DFT results

With HSE06, we obtain for Al₃As₃InSb (P3m1) (under biaxial strain of +2% in the (0001) plane) a computed Eg of 1.03 eV.
Calculations on Nb5Co (Cmmm) with PET-OMat-S (machine-learned potential) yield a volume of 17.0 Å3/atom.
Calculations on MoNi₂Ru₂Si₆Ta (Cm) with PET-OMAD-S (machine-learned potential) yield a volume of 14.6 Å3/atom.
Calculations on Ba₅BiO₂Sb (Cm) with HSE06 (remark: doubtful) yield a hole effective mass mh* harmonically averaged over directions of 1.376 m₀.
Calculations on BaO₈Sr₃ (Pmm2) with r²SCAN yield a median of the energy distribution of optical transitions of 9.926 eV.
Calculations on MgPd₂Ta (Cmmm) (same cell size and shape as MgZrPd₂) with r²SCAN yield an avg. NN distance rNN of 2.794 Å and an average of the 14 shortest interatomic distances from the Ta site of 2.993 Å.
Calculations on fcc Cu with PET-MAD-S 1.6 (machine-learned potential) yield a volume of 11.5 Å3/atom. In experiments on it, the volume is 11.60 Å³/atom (diffraction).
Calculations on CdPb₂SnTe₄ (R3m) (pressurized to 1.5 GPa) with HSE06 yield a volume of 31.2 Å3/atom.